revPBE run on O1-nickel dioxide, isolated sheet, 1 monolayer finished: calculated band gap = 1.23 eV
r²SCAN run on cubic disodium sulfide, (111) slab, film thickness 3.8 Å finished: ionization potential (IP) = 4.13 eV
MACE-MPA-0 (machine-learned potential) run on RuIr3O8 in Cmmm, neutral vacant O site (Va_O) (site 2 of 3), 24 atoms per supercell, pure elements as reference finished: formation enthalpy = 3.79 eV
GGA-PBE run on 6R-TaS2 in R3m, sheet, 1 layer finished: work function Φ = 5.08 eV; vs experimental value: TaS2 (P63/mmc): work function = 5.6 eV